DFT results

crystal & space group & theory & remark & computed energy gap [eV] & expt. \\
\hline
CuZnGaTe$_{3}$ & C222$_{1}$ & HSE06 & - & 1.48 & - \\
LiSiS & P$\bar{3}$m1 & HSE06 & - & 1.54 & - \\
Ba$_{2}$Ge$_{2}$Se$_{5}$ & Pnma & r2SCAN+rVV10 & - & 1.57 & - \\
CaSmCuCoO$_{6}$ & Cm & r2SCAN & 4f levels left out & 0.17 & - \\
TiMnAl2 & P4/mmm & r2SCAN & - & 0.00 & - \\
NbRhZn2 & Fm-3m & r2SCAN & - & 0.00 & - \\
NaY(PO$_{4}$)F & C2/m & HSE06 & - & 7.52 & - \\
Pb2ScSbO6 & R3 & r2SCAN & - & 3.45 & - \\
Tl2ThSnTe4 & Imma & HSE06 & - & 1.05 & - \\
LiY$_{2}$Sn$_{6}$ & Cmmm & r2SCAN & - & 0.00 & - \\
In2IBr & Pmma & HSE06 & - & 1.47 & - \\
ZrGeTe$_{4}$ & Cmc2$_{1}$ & r2SCAN+rVV10 & - & 0.46 & band gap = 0.5 eV (photoresponse onset) \\
LiCa3NbN4 & P-1 & r2SCANh & - & 3.20 & - \\
Li$_{3}$VS$_{4}$ & Pmn2$_{1}$ & GW (G₀W₀@r2SCAN) & - & 3.16 & - \\
KPt3(CN)7 & Ama2 & HSE06 & - & 2.30 & - \\
Sn2(BO3)Cl & P321 & HSE06 & - & 3.70 & - \\
CdAl$_{2}$Te$_{4}$ & P$\bar{3}$m1 & HSE06 & - & 0.95 & - \\
ordered TlI$_{0.5}$Cl$_{0.5}$ & Fm$\bar{3}$m & G0W0 with spin-orbit coupling & - & 2.11 & - \\
CuAu-type copper gallium sulfide & - & DD-r2SCANH with spin-orbit coupling & - & 1.81 & CuGaS2 (chalcopyrite, I-42d): band gap = 2.5 eV (298 K) \\
Li$_{4}$TaB$_{4}$ & P$\bar{3}$m1 & r2SCAN & - & 0.00 & - \\
NbS$_{2}$Br$_{2}$ & C2/m & G0W0 with spin-orbit coupling & - & 2.66 & - \\
beta-gallium(III) oxide & - & evGW0 & - & 5.20 & band gap = 4.9 eV (bulk) \\
Zn$_{5}$Se$_{4}$I$_{2}$ & P$\bar{4}$m2 & HSE06 with spin-orbit coupling & - & 2.39 & - \\
AuGeP & Cc & optB86b-vdW & - & 0.37 & - \\